ordered Mg$_{0.5}$Cd$_{0.5}$GeO$_3$ (R3) was studied in PET-OMAD-S (machine-learned potential), where its C$_{44}$ equals 53.58 GPa, its VRH Poisson's ratio equals 0.306, its longitudinal wave speed c$_L$ in a polycrystal equals 6.622 km s⁻¹, its transverse elastic wave velocity in the polycrystal equals 3.502 km s⁻¹ and its Debye temperature derived from elastic moduli equals 531.5 K.

Within MACE-MPA-0 (machine-learned potential), HfSnSi$_2$O$_8$ (I$\bar{4}$m2) is found to have a C$_{44}$ of 85.28 GPa, a VRH Poisson's ratio of 0.307, a longitudinal wave speed c$_L$ in a polycrystal of 7.338 km s⁻¹, a transverse elastic wave velocity in the polycrystal of 3.873 km s⁻¹ and a Debye temperature derived from elastic moduli of 579.8 K.

Ti2Co3Ag (R-3m) was studied in MACE-MPA-0 (machine-learned potential), where its C$_{44}$ equals 46.46 GPa, its VRH Poisson's ratio equals 0.349, its longitudinal wave speed c$_L$ in a polycrystal equals 5.434 km s⁻¹, its transverse elastic wave velocity in the polycrystal equals 2.617 km s⁻¹ and its Debye temperature derived from elastic moduli equals 363.5 K.

Within MACE-MPA-0 (machine-learned potential), ordered KCaAs$_{0.5}$Sb$_{0.5}$ (P4mm) is found to have a C$_{44}$ of 8.93 GPa, a VRH Poisson's ratio of 0.285, a longitudinal wave speed c$_L$ in a polycrystal of 3.855 km s⁻¹, a transverse elastic wave velocity in the polycrystal of 2.115 km s⁻¹ and a Debye temperature derived from elastic moduli of 213.5 K.

CuCoNiAl3 (P3m1) was studied in PET-OMat-S (machine-learned potential), where its C$_{44}$ equals 54.82 GPa, its VRH Poisson's ratio equals 0.317, its longitudinal wave speed c$_L$ in a polycrystal equals 6.250 km s⁻¹, its transverse elastic wave velocity in the polycrystal equals 3.235 km s⁻¹ and its Debye temperature derived from elastic moduli equals 467.6 K.

Within PET-OMat-S+D3(BJ) (machine-learned potential), Mg2PBr (R3m) (on the lattice of Mg2PI) is found to have a C$_{44}$ of 4.27 GPa, a VRH Poisson's ratio of 0.254, a longitudinal wave speed c$_L$ in a polycrystal of 3.107 km s⁻¹, a transverse elastic wave velocity in the polycrystal of 1.785 km s⁻¹ and a Debye temperature derived from elastic moduli of 192.3 K.

Within GGA-PBE, Ga3Al2As4Bi (R3m) (remark: doubtful) is found to have a C$_{44}$ of 29.51 GPa, a VRH Poisson's ratio of 0.246, a longitudinal wave speed c$_L$ in a polycrystal of 4.491 km s⁻¹, a transverse elastic wave velocity in the polycrystal of 2.607 km s⁻¹ and a Debye temperature derived from elastic moduli of 292.9 K.

Within PET-OMat-S (machine-learned potential), wurtzite GaN is found to have a C$_{44}$ of 103.1 GPa, a VRH Poisson's ratio of 0.221, an empirically estimated Vickers hardness of 17.70 GPa, a longitudinal wave speed c$_L$ in a polycrystal of 7.444 km s⁻¹, a transverse elastic wave velocity in the polycrystal of 4.453 km s⁻¹ and a Debye temperature derived from elastic moduli of 645.2 K. Measurements on it find a C44 of 105 GPa (wurtzite), a Poisson's ratio of 0.18 (single crystal, 298 K), a Vickers hardness of 15.1 GPa, a longitudinal speed of sound of 7.8 km/s (from the single-crystal elastic constants), a transverse speed of sound of 4.44 km/s (from the single-crystal elastic constants) and a Debye temperature of 653 K (single crystal, from elastic constants, average of measured single-crystal elastic constants).

HfLiGa (P$\bar{6}$m2) was studied in PET-OMAD-S (machine-learned potential), where its C$_{44}$ equals 48.74 GPa, its maximum phonon frequency at Γ (simulation cell) equals 483.0 cm⁻¹, its VRH Poisson's ratio equals 0.248, its longitudinal wave speed c$_L$ in a polycrystal equals 4.172 km s⁻¹, its transverse elastic wave velocity in the polycrystal equals 2.415 km s⁻¹ and its Debye temperature derived from elastic moduli equals 313.9 K.

Within GGA-PBEsol, ordered InAs$_{0.6}$Sb$_{0.4}$ (I$\bar{4}$m2) (remark: doubtful) is found to have a C$_{44}$ of 30.28 GPa, a VRH Poisson's ratio of 0.302, an empirically estimated Vickers hardness of 3.430 GPa, a longitudinal wave speed c$_L$ in a polycrystal of 3.768 km s⁻¹, a transverse elastic wave velocity in the polycrystal of 2.008 km s⁻¹ and a Debye temperature derived from elastic moduli of 213.2 K.

Within PET-OMAD-S (machine-learned potential), Ti$_3$Nb$_2$CN$_4$ (R3m) is found to have a C$_{44}$ of 189.7 GPa.

CdHg$_5$Te$_6$ (P31m) was studied in MACE-MPA-0 (machine-learned potential), where its C$_{44}$ equals 11.11 GPa, its VRH Poisson's ratio equals 0.332, its longitudinal wave speed c$_L$ in a polycrystal equals 2.713 km s⁻¹, its transverse elastic wave velocity in the polycrystal equals 1.359 km s⁻¹ and its Debye temperature derived from elastic moduli equals 136.2 K.

Within PET-OMAD-S (machine-learned potential), ordered Cd$_{0.75}$Mg$_{0.25}$S$_{0.375}$Se$_{0.625}$ (R3m) is found to have a C$_{44}$ of 37.47 GPa, a VRH Poisson's ratio of 0.292, a longitudinal wave speed c$_L$ in a polycrystal of 4.382 km s⁻¹, a transverse elastic wave velocity in the polycrystal of 2.375 km s⁻¹ and a Debye temperature derived from elastic moduli of 286.8 K.

Within GGA-PBEsol, TiN (Fm$\bar{3}$m) (P = 9 GPa) is found to have a C$_{44}$ of 179.3 GPa, a VRH Poisson's ratio of 0.233, a longitudinal wave speed c$_L$ in a polycrystal of 10.55 km s⁻¹, a transverse elastic wave velocity in the polycrystal of 6.226 km s⁻¹ and a Debye temperature derived from elastic moduli of 986.1 K. Experiment gives TiN (B1, Fm-3m) at ambient pressure a Debye temperature of 636 K (calorimetric, computed per mole of metal atoms only, low-temperature specific heat). Experiment gives TiN (Fm-3m) at ambient pressure a longitudinal speed of sound of 9.4 km/s (Brillouin scattering) and a transverse speed of sound of 5.72 km/s (Brillouin scattering). Experiment gives TiN (cubic, Fm-3m) at ambient pressure a C44 of 163 GPa and a Poisson's ratio of 0.19.

Within GGA-PBE, ZrPtGe (F$\bar{4}$3m) is found to have a C$_{44}$ of 76.71 GPa.

Ga$_2$AlP$_3$ (P3m1) was studied in SevenNet-0 (machine-learned potential), where its C$_{44}$ equals 25.61 GPa, its VRH Poisson's ratio equals 0.331, its empirically estimated Vickers hardness equals 4.310 GPa, its longitudinal wave speed c$_L$ in a polycrystal equals 5.730 km s⁻¹, its transverse elastic wave velocity in the polycrystal equals 2.881 km s⁻¹ and its Debye temperature derived from elastic moduli equals 349.4 K.

Within SevenNet-l3i5+D3(BJ) (machine-learned potential), PbSnBr$_6$ (P312) is found to have a C$_{44}$ of 2.24 GPa and a VRH Poisson's ratio of 0.363.

Within MACE-MPA-0 (machine-learned potential), Li2PBiO6 (R3) is found to have a C$_{44}$ of 6.31 GPa and a VRH Poisson's ratio of 0.315.

NbN (Fm-3m) (at 9 GPa) was studied in GGA-PBE, where its C$_{44}$ equals 87.12 GPa, its VRH Poisson's ratio equals 0.315, its longitudinal wave speed c$_L$ in a polycrystal equals 8.022 km s⁻¹, its transverse elastic wave velocity in the polycrystal equals 4.167 km s⁻¹ and its Debye temperature derived from elastic moduli equals 634.2 K. Measurements on NbN (Fm-3m) at ambient pressure find a C44 of 117 GPa (295 K, neutron scattering), a Poisson's ratio of 0.26 (sound velocity) and a Debye temperature of 363 K (calorimetric, heat capacity). Measurements on NbN (hexagonal epsilon-NbN, P63/mmc) at ambient pressure find a longitudinal speed of sound of 8.77 km/s (ceramic, 300 K, ultrasonic interferometry) and a transverse speed of sound of 4.91 km/s (ceramic, 300 K, ultrasonic interferometry).

La$_2$FeAl$_3$ (R$\bar{3}$m) was studied in PET-OMat-S (machine-learned potential), where its C$_{44}$ equals 41.82 GPa, its VRH Poisson's ratio equals 0.271, its longitudinal wave speed c$_L$ in a polycrystal equals 4.762 km s⁻¹, its transverse elastic wave velocity in the polycrystal equals 2.671 km s⁻¹ and its Debye temperature derived from elastic moduli equals 319.7 K.

CsTlTiCl6 (P3m1) was studied in PET-MAD-S 1.6 (machine-learned potential), where its C$_{44}$ equals 3.55 GPa, its VRH Poisson's ratio equals 0.268, its longitudinal wave speed c$_L$ in a polycrystal equals 2.288 km s⁻¹, its transverse elastic wave velocity in the polycrystal equals 1.288 km s⁻¹ and its Debye temperature derived from elastic moduli equals 139.2 K.

Within PET-OMAD-S (machine-learned potential), TaVN (P3m1) is found to have a C$_{44}$ of 71.84 GPa, a VRH Poisson's ratio of 0.330, a longitudinal wave speed c$_L$ in a polycrystal of 5.677 km s⁻¹, a transverse elastic wave velocity in the polycrystal of 2.857 km s⁻¹ and a Debye temperature derived from elastic moduli of 419.7 K.

CoFePtNi$_9$ (P4mm) was studied in MACE-MPA-0 (machine-learned potential), where its C$_{44}$ equals 131.7 GPa.

Within MACE-MPA-0 (machine-learned potential), Ti3AlN4 (R-3m) is found to have a C$_{44}$ of 154.4 GPa, a VRH Poisson's ratio of 0.242, a longitudinal wave speed c$_L$ in a polycrystal of 9.291 km s⁻¹, a transverse elastic wave velocity in the polycrystal of 5.423 km s⁻¹ and a Debye temperature derived from elastic moduli of 850.0 K.

Within PET-OMat-S (machine-learned potential), SnBeSe$_2$ (R$\bar{3}$m) is found to have a C$_{44}$ of 27.58 GPa, a VRH Poisson's ratio of 0.392, a longitudinal wave speed c$_L$ in a polycrystal of 3.775 km s⁻¹, a transverse elastic wave velocity in the polycrystal of 1.590 km s⁻¹ and a Debye temperature derived from elastic moduli of 194.8 K.

Ga$_6$InAs$_3$Sb$_4$ (R3m) was studied in PET-OMat-S (machine-learned potential), where its C$_{44}$ equals 24.96 GPa, its VRH Poisson's ratio equals 0.258, its empirically estimated Vickers hardness equals 4.046 GPa, its longitudinal wave speed c$_L$ in a polycrystal equals 3.966 km s⁻¹, its transverse elastic wave velocity in the polycrystal equals 2.264 km s⁻¹ and its Debye temperature derived from elastic moduli equals 246.0 K.

Within MACE-MPA-0 (machine-learned potential), Sr2TaSnO6 (P4/mmm) is found to have a C$_{44}$ of 55.34 GPa, a VRH Poisson's ratio of 0.202, a longitudinal wave speed c$_L$ in a polycrystal of 5.200 km s⁻¹, a transverse elastic wave velocity in the polycrystal of 3.177 km s⁻¹ and a Debye temperature derived from elastic moduli of 434.7 K.

cinnabar CdTe (P3221) (on the lattice of HgTe) was studied in r²SCAN (remark: doubtful), where its C$_{44}$ equals 18.80 GPa, its VRH Poisson's ratio equals 0.302, its longitudinal wave speed c$_L$ in a polycrystal equals 3.179 km s⁻¹, its transverse elastic wave velocity in the polycrystal equals 1.693 km s⁻¹ and its Debye temperature derived from elastic moduli equals 176.2 K. Experimentally, unstrained CdTe (F-43m) has a Poisson's ratio of 0.4. Experimentally, unstrained CdTe (cubic, F-43m) has a Debye temperature of 162 K (300 K). Experimentally, unstrained CdTe (zincblende, F-43m) has a longitudinal speed of sound of 3.4 km/s (300 K) and a transverse speed of sound of 1.7 km/s (300 K).

hexagonal YGaO$_3$ (P6$_3$cm) was studied in SevenNet-l3i5 (machine-learned potential), where its C$_{44}$ equals 96.44 GPa, its VRH Poisson's ratio equals 0.306, its longitudinal wave speed c$_L$ in a polycrystal equals 6.782 km s⁻¹, its transverse elastic wave velocity in the polycrystal equals 3.583 km s⁻¹ and its Debye temperature derived from elastic moduli equals 510.6 K.

hexagonal Gd2O3 (P-3m1) was studied in GGA-PBEsol, where its C$_{44}$ equals 78.38 GPa and its maximum local spin moment equals 6.759 μB.

CsCl-type LiPb was studied in r2SCAN+D3(BJ), where its C$_{44}$ equals 18.60 GPa, its VRH Poisson's ratio equals 0.347, its longitudinal wave speed c$_L$ in a polycrystal equals 2.622 km s⁻¹, its transverse elastic wave velocity in the polycrystal equals 1.268 km s⁻¹ and its Debye temperature derived from elastic moduli equals 152.7 K.

Pd (Fm-3m) was studied in optB88-vdW, where its C$_{44}$ equals 67.05 GPa. Experimentally, it has a C44 of 71.37 GPa (single crystal, 293 K, ultrasonic).